Computed values

Sn<sub>4</sub>SrTe<sub>5</sub> in I4/m / DFT-HSE06 / calculated least direct gap: 0.98 eV
LiSbS<sub>2</sub> in Cc / DFT-HSE06 / calculated least direct gap: 1.01 eV
AgCa<sub>3</sub>Li<sub>2</sub>Sb<sub>3</sub> in Amm2 / DFT-HSE06 / calculated least direct gap: 1.24 eV
BiThO<sub>6</sub>I in Pc / DFT-HSE06 / calculated least direct gap: 3.55 eV / calculated band gap with spin-orbit coupling: 2.70 eV
SrSiF<sub>6</sub> in R-3 / DFT-HSE06 / calculated least direct gap: 10.10 eV
Sn<sub>2</sub>RbF<sub>5</sub> in Cm / DFT-HSE06 / calculated least direct gap: 3.34 eV
beta-GaSe / DFT-HSE06 / calculated least direct gap: 1.66 eV; vs experiment: smallest direct gap 1.97 eV (powder, diffuse reflectance)
Tm<sub>2</sub>LiPS<sub>2</sub> in R3m / DFT-HSE06 (remark: 4f levels left out) / calculated least direct gap: 1.85 eV
Pb<sub>2</sub>CaTeO<sub>6</sub> in R-3 / DFT-HSE06 / calculated least direct gap: 4.29 eV
GaAlI2Cl2 in Fmm2 / DFT-r2SCAN / calculated least direct gap: 3.97 eV
KLiHgS2 in P3m1 / r²SCAN+rVV10 / calculated least direct gap: 1.09 eV
PdO<sub>2</sub> in Pnnm / r²SCAN+rVV10 / calculated least direct gap: 0.90 eV